r²SCAN gives cassiterite (stannic oxide) a V/N of 12.1 Å³ per atom. When SnO2 (P42/mnm) is measured, the volume is 11.91 Å³/atom (diffraction).
CHGNet 0.3.0 (machine-learned potential) predicts that tetragonal Sr2TiSnO6 (P4/mmm) has a V/N of 13.1 Å³ per atom.
rev-vdW-DF2 gives trigonal W3MoS4Te4 (P3m1) a V/N of 21.4 Å³ per atom.
r2SCAN+rVV10 gives tetragonal FeRu (P4/mmm) (+1% uniaxial strain along [100]) (remark: doubtful) a V/N of 11.8 Å³ per atom.
r²SCAN predicts that GaAlBi2 (P-4m2) (+2% uniaxial strain along [001]) has a V/N of 32.4 Å³ per atom.
r²SCAN predicts that tetragonal niobium arsenide (I41md) has a V/N of 17.6 Å³ per atom. Experiment gives NbAs (I41md) a volume of 17.39 Å³/atom (diffraction).
PET-OMat-S (machine-learned potential) gives tetragonal BaAg2Se2 (I4/mmm) a V/N of 25.6 Å³ per atom.
SCAN predicts that LaNbO4 (Cmmm) has a V/N of 14.7 Å³ per atom. Experiment gives LaNbO4 (C2/c) a volume of 13.95 Å³/atom (diffraction).
GGA-PBEsol gives orthorhombic TaWNb (Amm2) a V/N of 16.8 Å³ per atom.
PET-OMAD-S+D3(BJ) (machine-learned potential) predicts that tetragonal Cs2Sn2Cl3Br3 (P4mm) (+1.6% biaxial strain in the (110) plane) has a V/N of 35.0 Å³ per atom.
PET-OMat-S (machine-learned potential) predicts that triclinic SnGeSi6 (P1) (P1 order with 67% unlike pairs) has a V/N of 22.4 Å³ per atom.
PBE+D3 gives 1T-SnSSe a V/N of 24.6 Å³ per atom.